Computed values

With PET-MAD-S 1.6 (machine-learned potential), we obtain for Sn4SiCGe4 [P1] a longitudinal speed of sound in a polycrystal of 4.652 km/s, a transverse speed of sound in a polycrystal of 2.669 km/s and an elastic Debye temperature of 306.2 K.

Calculations on a barium-for-lanthanum substitution in orthorhombic LaTaO4 (1 in 4) with DFT-HSE06 (remark: doubtful: it includes the strain energy of another functional's geometry) yield a substitution energy of 4.46 eV.

Calculations on the (10-10) surface of Hf3Ir2CuAl3 [P-62m] (6.2 Å film) with DFT-HSE06 (remark: doubtful: it includes the strain energy of another functional's geometry) yield a surface energy of 2.39 J/m².

With DFT-r2SCAN, we obtain for Pt3Ag [R-3m] a lattice constant a of 2.766 Å, a lattice constant c of 28.35 Å, a density of 18.38 g/cm³, a mean distance to the nearest neighbour of 2.766 Å and a shortest distance between two atoms of 2.766 Å.

Calculations on the (100) Hf6C3N2O surface [C2/m] (20.5 Å film) with r2SCAN+rVV10 yield a density of states within about 0.2 eV of the Fermi level of 0.242 states/eV per atom.

Calculations on the (100) Pt2AgGa2 surface [P4/mbm] (3.7 Å film) with DFT-PBEsol yield a work function of 4.88 eV.

Calculations on neutral zirconium on the hafnium site in Co6Hf2ZrSi6 [C2/m] (30-atom cell, from the pure elements) with DFT-r2SCAN yield a defect formation energy of -0.29 eV.

With rev-vdW-DF2, we obtain for Ag2TcI6 [R-3] (remark: doubtful: it includes the strain energy of another functional's geometry) an energy of formation of -0.37 eV per atom.

Calculations on TlCdCrCl6 [P312] with DFT-r2SCAN yield a mean electron mass of 1.70 electron masses.

Calculations on a manganese-for-cadmium substitution (next to 4 Se) in MgCd4S3Se2 [Cm] (1 in 12) with DFT-r2SCAN yield a lattice constant a of 7.244 Å, a lattice constant b of 4.182 Å, a lattice constant c of 17.29 Å, a mean distance from the doped site to its 4 nearest neighbours of 2.520 Å and a change in volume per atom of -0.928 %.

Calculations on hexagonal ZnTe [P63mc] with HLE17 yield a calculated widest gap near the Fermi level of 1.910 eV and a calculated gap between filled and empty levels of 1.910 eV. Experiment gives ZnTe (P63mc) a band gap of 2.3 eV (nanostructure, micro-photoluminescence of single nanowires at room temperature).

Calculations on the (100) surface of Pt2Cu [Cmcm] (7.5 Å film) with r2SCAN+SOC yield a density of states within about 0.2 eV of the Fermi level of 0.977 states/eV per atom.

Calculations on the (110) Mg3RhAg2 surface [P4/mmm] (11.2 Å film) with r2SCAN+SOC yield a work function of 4.03 eV.

Calculations on α-MnSO4 with DFT-r2SCAN yield a volume of 12.0 Å³ per atom. Experiment gives it a volume of 12.09 Å³/atom (diffraction).

With DFT-r2SCAN, we obtain for an oxygen-for-fluorine substitution in Na2TiF6 [P-31m] (1 in 18) a net spin moment of the cell of 1 μB and a largest spin moment on one atom of 0.843 μB.

Calculations on the (100) SrRuP surface [P4/nmm] (6.0 Å film) with DFT-r2SCAN yield a surface energy of 1.22 J/m².